First-principles data

## ordered Sn0.5Ge2Si0.5N4 in No. 12, Vac_N× (next to 3 Ge and 1 Si), 28-atom cell
revPBE results
calculated E_LUMO − E_HOMO: 0.000 eV

## trigonal Te in P3121, Br substituting for Te, 1 in 27
PBE+D3(BJ) results
calculated E_LUMO − E_HOMO: 0.000 eV

## trigonal Se in No. 154, Bi_Se, under +1.6% of biaxial strain in the (0001) plane, 1 in 27
PBEsol results
calculated E_LUMO − E_HOMO: 0.000 eV
calculated largest eigenvalue gap in the neighborhood of the Fermi level: 0.222 eV
measured: undoped Se (hexagonal, P3121): band gap = 1.74 eV (300 K)

## VMnLiO4 in No. 63, N_O (4-fold site), 12.5% N
LDA results
remark: not the ground state
calculated E_LUMO − E_HOMO: 0.000 eV

## In2Ga2AlSb5 in C2, Cd substituting for Ga (site 2 of 2), 1 in 6
LDA results
calculated E_LUMO − E_HOMO: 0.000 eV

## spinel CdCr2Se4 in Fd-3m
LDA results
calculated E_LUMO − E_HOMO: 0.099 eV
calculated largest eigenvalue gap in the neighborhood of the Fermi level: 0.239 eV
measured: band gap = 1.16 eV (20 K)

## ordered Si0.5Sn0.5 in No. 216, Sn_i×, 32-atom cell
RPBE results
calculated E_LUMO − E_HOMO: 0.161 eV

## MnMgO2 in No. 12, Cr_Mn, 1 in 8
HSE06 results
calculated E_LUMO − E_HOMO: 1.654 eV
total spin magnetic moment of the cell: 1 Bohr magnetons
largest local magnetic moment (spin contribution): 4.533 Bohr magnetons

## ordered Ge0.625Si0.375 in No. 156, As_Ge (site 2 of 5), 1 in 20
r2SCAN results
calculated E_LUMO − E_HOMO: 0.000 eV

## Ge2Sb2Te5 in No. 8, Vac_Ge× (site 1 of 2), 36-atom cell
LDA results
calculated E_LUMO − E_HOMO: 0.000 eV

## AlCuAsBr in No. 24, Pb_Al, under -1.6% of biaxial strain in the (001) plane (on the ordered crystal's own axes), 12.5% Pb
LDA+U results
calculated E_LUMO − E_HOMO: 0.000 eV

## cubic Na3SbSe4 in No. 217, S_Se, 1 in 16
PBE0@PBE results
calculated E_LUMO − E_HOMO: 2.562 eV

## ordered MoS0.25Se0.25Te1.5 in No. 6, Bi_Mo (site 1 of 4), 1 in 8
LDA results
calculated E_LUMO − E_HOMO: 0.000 eV

## InSb3Se6 in No. 8
PBE+D3(BJ) results
calculated E_LUMO − E_HOMO: 0.190 eV

## WMo2Si6 in C222, neutral W-on-Mo antisite, 36-atom cell
LDA results
calculated E_LUMO − E_HOMO: 0.000 eV

## ordered CdS0.875Se0.125 in No. 65
TPSS results
calculated E_LUMO − E_HOMO: 0.186 eV

## Mo4S4Se3Te in P3m1, In substituting for Mo (site 1 of 4), 1 in 12
PBE+D3(BJ) results
calculated E_LUMO − E_HOMO: 0.000 eV

## GaIn2As3 in No. 156, Te_As (site 3 of 6), 16.7% Te
PBE+D3 results
calculated E_LUMO − E_HOMO: 0.000 eV

## CdHgSe2 in Pmn21
PBE results
calculated E_LUMO − E_HOMO: 0.020 eV

## ordered Hf0.5Zr0.5Se2 in No. 164
LDA results
calculated E_LUMO − E_HOMO: 0.049 eV

## ordered Ga0.5In0.5As0.5Sb0.5 in No. 156, In_Sb× (next to 3 Ga and 1 In), 36-atom cell
RPBE+D3 results
calculated E_LUMO − E_HOMO: 0.000 eV

## Al3AsSb2 in No. 115, Vac_Sb× (site 3 of 3), 24-atom cell
RPBE results
calculated E_LUMO − E_HOMO: 0.000 eV

## ordered GaTe0.5Se0.5 in No. 156, As_Se (site 2 of 4), 25% As
HSE06+D3(BJ)-ATM results
calculated E_LUMO − E_HOMO: 0.000 eV

## InGaAlP3 in P3m1, Si substituting for Ga, 1 in 4
WC results
calculated E_LUMO − E_HOMO: 0.000 eV